Computed values

## Co2 Ni1 Pt2 (space group Imm2, #44)
EAM (force field) results
average volume per atom: 12.5 Å3/atom

## Fe3 Mn1 Ni1 Pt1 (space group Pmm2, #25), under 7.5 GPa
PET-OMat-S (machine-learned potential) results
average volume per atom: 11.2 Å3/atom

## rock-salt zirconium nitride (space group Fm-3m, #225)
r2SCAN results
average volume per atom: 12.1 Å3/atom
measured: volume 11.99 Å³/atom (diffraction)

## hexagonal Co2Ge (space group P63/mmc)
PBEsol results
average volume per atom: 11.1 Å3/atom

## Ti2TaC (space group P63/mmc)
PBEsol results
average volume per atom: 13.9 Å3/atom

## Al1 As1 C2 Mn4 (space group P-6m2, #187), spin-polarized, FM
HSE03 results
remark: doubtful
average volume per atom: 12.4 Å3/atom

## titanium orthosilicate (space group Cmmm, #65)
r2SCAN results
average volume per atom: 9.1 Å3/atom

## Fe1 Ni6 Rh1 (space group Fmmm, #69)
PBEsol results
average volume per atom: 11.0 Å3/atom

## C1 La1 Nb1 Si2 V1 (space group P4/mmm, #123), under 5 GPa
MACE-MPA-0 (machine-learned potential) results
average volume per atom: 16.2 Å3/atom

## CuIrSnSe4 (space group Imma)
PBEsol results
average volume per atom: 21.5 Å3/atom

## NbW3S5Te3 (space group P3m1)
rev-vdW-DF2 results
average volume per atom: 20.8 Å3/atom

## Fe7InN2 (space group Fm-3m), -0.75% biaxial strain in the (001) plane
PET-OMat-S (machine-learned potential) results
average volume per atom: 11.2 Å3/atom

## Mn2 Rh3 Sb1 (space group P-3m1, #164), under biaxial strain of -1.5% in the (0001) plane
r2SCAN results
average volume per atom: 14.7 Å3/atom

## UCoGa5 (space group P4/mmm), +1% biaxial strain in the (001) plane
r2SCAN results
average volume per atom: 16.9 Å3/atom
measured: unstrained UCoGa5 (P4/mmm): volume 17.21 Å³/atom (diffraction)

## Ge4 S1 Se1 Sn4 Te6 (space group P-1, #2), under biaxial strain of -1.2% in the (001) plane
PBEsol results
average volume per atom: 26.5 Å3/atom

## Bi1 O4 Sc1 (space group Cmmm, #65)
HSE06 results
average volume per atom: 12.7 Å3/atom